First-principles data

Q: What does DFT-HSE06 give for the PbTe2 (0 0 1) surface [Pnnm] (11.8 Å film)?
A: The theoretical band gap is 0.55 eV.

Q: What does DFT-PBEsol give for CuNi3Pt2 [P4/mmm]?
A: The density of states within about 0.4 eV of the Fermi level is 1.428 states/eV per atom, the spin polarisation near the Fermi level is -32.02 %, the shear modulus (Hill average) is 94.33 GPa, the Young's modulus (Hill average) is 248.9 GPa, the elastic constant C11 is 375.1 GPa and the elastic constant C12 is 148.0 GPa.

Task: estimate the DFT-HSE06 result for the (11-20) surface of Sn3SeTe2 [P-3m1] (8.7 Å film).
Answer: electron affinity 3.75 eV

Task: estimate the DFT-PBEsol result for LaO3Y [R-3].
Answer: volume 15.7 Å³/atom

Q: What does DFT-HSE06 give for a (100) film of NiRb2Sb2 (about 7 Å thick (on the ordered crystal's own axes), with P for the outermost Sb)?
A: The electron affinity is 0.86 eV.

Q: What does r2SCAN+rVV10 give for a Cd substitutional on In (Cd_In) (site 3 of 3) in As4In6NP [C2] (1 in 24)?
A: The theoretical gap between filled and empty levels is 0.000 eV.

Task: estimate the DFT-r2SCAN result for Al substituting for Zn in La2Rh3Zn [R-3m] (1 in 4).
Answer: density of states within about 0.4 eV of the Fermi level 0.430 states/eV per atom

Q: What does DFT (LDA) give for TiAuZnGa [P-1]?
A: The volume is 14.9 Å³/atom.

Task: estimate the DFT-HSE06 result for La4Mg3Y [P4/mmm] (remark: doubtful: it includes the strain energy of another functional's geometry).
Answer: energy of formation -0.11 eV/atom

Task: estimate the DFT (LDA) result for Ta substituting for Ca in CaRh3Sn2 [P6mm] (1 in 6) (remark: doubtful: it includes the strain energy of another functional's geometry).
Answer: substitution energy 1.82 eV

Task: estimate the DFT-r2SCAN result for Pb3SeSn2Te4 [I4/mmm].
Answer: volume 32.8 Å³/atom

Task: estimate the DD-r2SCANH result for a neutral Pb-on-S antisite defect (Pb_S) in Cd3PbSSe3 [Pmm2] (32-atom cell).
Answer: theoretical widest gap near the Fermi level 1.575 eV and theoretical gap between filled and empty levels 1.575 eV

Task: estimate the PBEsol+DMFT result for the Co2GaZn2 (1 0 0) surface [P4/mbm] (5.9 Å film).
Answer: largest lasting moment of a d shell in the paramagnet 0.950 μB, largest instantaneous moment of a d shell 1.556 μB and mass enhancement of the quasiparticles 2.359

Task: estimate the DFT (LDA) result for the (100) surface of Tl2ZnF4 [I4/mmm] (4.1 Å film).
Answer: theoretical smallest direct gap 4.194 eV

Task: estimate the MGGAC result for a neutral Sc-on-Ru antisite (site 2 of 3) in Sc6Ru5Fe [Immm] (24-atom cell).
Answer: density of states within about 0.4 eV of the Fermi level 0.599 states/eV per atom, spin polarisation near the Fermi level -14.40 %, net spin moment of the cell 2.859 μB and largest spin moment on one atom 2.188 μB

Q: What does DFT-r2SCAN give for Sn substituting for Co in MnCo2Ge [Fm-3m] (1 in 16)?
A: The density of states within about 0.4 eV of the Fermi level is 0.313 states/eV per atom, the spin polarisation near the Fermi level is 40.74 %, the net spin moment of the cell is 44.97 μB and the largest spin moment on one atom is 3.462 μB.

Task: estimate the DFT-PBEsol result for Nb2Pd9Y [P4/mmm].
Answer: density of states within about 0.4 eV of the Fermi level 0.899 states/eV per atom

Q: What does MS0 give for the MgO5Si2 (0 0 1) surface [Cmcm] (4.8 Å film)?
A: The ionization energy is 7.27 eV.

Q: What does DFT (LDA) give for AlPd4 [P213]?
A: The theoretical band gap is 0.00 eV.

Task: estimate the HSE12 result for Pt substituting for Ni in Sc4Ni2ZnGa [R-3m] (1 in 8).
Answer: density of states within about 0.4 eV of the Fermi level 0.445 states/eV per atom

Task: estimate the rVV10 result for a neutral In monovacancy (V_In) (site 3 of 7) in GaIn7S4Se4 [P1] (32-atom cell, from the pure elements) (remark: doubtful).
Answer: defect formation energy 2.29 eV

Task: estimate the DFT-PBEsol result for Zn2Si2P3Sb [C2].
Answer: volume 20.5 Å³/atom

Task: estimate the TPSS result for a neutral Au vacancy (next to 2 Au and 6 Sn) in Au2InSn3 [P-6m2] (36-atom cell, from the pure elements) (remark: doubtful: it includes the strain energy of another functional's geometry).
Answer: defect formation energy 0.49 eV

Measurements on O2SeYb2 (P-3m1) find a volume of 16.41 Å³/atom (diffraction).
Task: estimate the DFT-PBEsol result for O2SeYb2 [P-3m1].
Answer: volume 15.9 Å³/atom

Q: What does DFT-r2SCAN give for an O substitutional on B (O_B) in AlB2-type B2Yb (1 in 36)?
A: The lattice constant a is 3.243 Å, the lattice constant c is 3.821 Å and the change in volume per atom is 0.577 %.

Q: What does DFT-r2SCAN give for the (010) surface of InGa4As5 [Cm] (4.1 Å film)?
A: The surface energy is 0.53 J/m2.

In experiments on undoped N3PZn2 (Cmc21), the band gap is 3.7 eV (powder, diffuse reflectance).
Task: estimate the GW (G0W0@HSE06) result for a Se substitutional on P (Se_P) in wurtzite-derived N3PZn2 (1 in 6).
Answer: theoretical widest gap near the Fermi level 2.050 eV and theoretical gap between filled and empty levels 2.050 eV

Task: estimate the DFT-HSE06 result for the tetragonal LaNbO4 (1 0 1) surface (14.6 Å film).
Answer: mean distance to the nearest neighbour 1.942 Å, distance between the film's outermost nuclei 13.66 Å and shortest distance between two atoms 1.803 Å

Q: What does DFT-r2SCAN give for neutral N at an interstitial site (N_i) in Mo6Ta5W [Immm] (24-atom cell)?
A: The density of states within about 0.4 eV of the Fermi level is 0.535 states/eV per atom.

Q: What does DFT-HSE06 give for FeNb2 [I4/mcm]?
A: The density of states within about 0.2 eV of the Fermi level is 0.589 states/eV per atom.

Task: estimate the BEEF-vdW result for a Sb substitutional on Ge (Sb_Ge) in GePdSe4 [P-1] (1 in 6).
Answer: density of states within about 0.4 eV of the Fermi level 0.380 states/eV per atom

Q: What does r2SCAN+rVV10 give for a Hg substitutional on Al (Hg_Al) (site 3 of 3) in Al3InN6Sc2 [Pmm2] (1 in 12) (remark: doubtful: it includes the strain energy of another functional's geometry)?
A: The substitution energy is 7.30 eV.